CoNiZnSn intermetallic (#216) was studied in hybrid DFT (HSE06) (remark: doubtful), where its volume equals 14.0 Å³/atom.

Within RPA@r²SCAN, the beryllium ruthenium hydride Be2RuH6 (#225) is found to have a formation energy of 0.19 eV/atom.

Within HSE06+D3(BJ), titanium trisulphide (#63) (+1.5% biaxial strain in the (010) plane, other dimensions held) is found to have a computed smallest direct gap of 1.004 eV, an energy relative to the unstrained cell of 3.622 meV/atom and a mean in-plane stress, positive in tension of 2.640 GPa. As measured, unstrained TiS3 (P21/m) has a band gap of 1.07 eV (optical absorption).

Within SCAN+rVV10, Hf3TiCN3 (Pmmm) is found to have a computed band gap of 0.00 eV.